Calculated properties

We ran DFT (PBEsol) on ZrSn₂ in Cmcm (remark: without LO-TO splitting) and found that its maximum zone-center phonon frequency (no LO-TO splitting) is 198 cm-1.
We ran DFT (r2SCAN) on Ba₄Pd₄Te₃Se in Imm2 (under biaxial strain of +1% in the (010) plane) and found that its unit cell dimension a is 4.726 Å, its b is 17.89 Å, its cell parameter along the c axis is 8.190 Å, its theoretical density is 6.892 g cm⁻³, its mean nearest-neighbour distance is 2.954 Å and its shortest Te–X distance (X in the first shell) is 2.730 Å.
When Sc₂Ga₃N₅ in Imm2 is calculated with DFT (PBEsol), the calculated E_g (direct) is 2.552 eV.
When CsClI6 in R-3m is calculated with DFT-LDA (remark: doubtful: the gap is so narrow that the bands may be inverted), the m_e* is 0.26 m0.
When FeSi in P6/mmm (in the FeGe lattice) is calculated with DFT (PBEsol), the min. optical phonon freq. at Γ (imag. as negative) is 168.9 cm-1.
We ran SG4 on CsBrF in I4/mmm and found that its formation energy per atom is -1.83 eV atom⁻¹.
We ran hybrid DFT (HSE06) on ScAsSe3 in P21/m and found that its calculated E_g (direct) is 1.175 eV.
When Al₂S₂IBr in Cm (+1.2% [010]/[100] shear strain) is calculated with rev-vdW-DF2, the min. optical phonon freq. at Γ (imag. as negative) is 36.67 cm-1.
When TaMnIrAl in F-43m ([111] axis strained uniaxially by -0.75%) is calculated with LAK, the elastic strain energy is 0.994 meV/atom and the stress along the uniaxial loading direction (positive for tension) is -2.883 GPa.
In the lab, unstrained AlSb (F-43m) shows a smallest direct gap of 2.3 eV. When AlSb in P4₂/mnm ([110] axis strained uniaxially by -1.5%) is calculated with hybrid DFT (HSE06), the calculated E_g (direct) is 1.388 eV, the elastic strain energy is 1.197 meV/atom and the stress along the uniaxial loading direction (positive for tension) is -0.803 GPa.
We ran PET-OMat-S+D3(BJ) (machine-learned potential) on Zr2Sn2PtS10 in P-3m1 and found that its K_0 is 42 GPa.
When NaIrSSe in R3m is calculated with DFT (PBEsol) (remark: doubtful), the ε_s is 14.9.
When Mn₂CoAl in F-43m (+1.5% [110]/[001] shear strain) is calculated with DFT (r2SCAN), the min. optical phonon freq. at Γ (imag. as negative) is 162.8 cm-1.
We ran rVV10 on LaPtI in P-3m1 and found that its elastic constant C13 is 22.92 GPa, its elastic constant C33 is 39.46 GPa, its elastic constant C44 is 11.80 GPa and its Poisson's ratio (Voigt–Reuss–Hill average) is 0.345.
We ran rev-vdW-DF2 on HfZrS₄ in P-3m1 and found that its calculated E_g is 0.82 eV.
When NbSe₂I₂ in C2/m is calculated with HSE06+D3, the min. optical phonon freq. at Γ (imag. as negative) is 48.61 cm-1.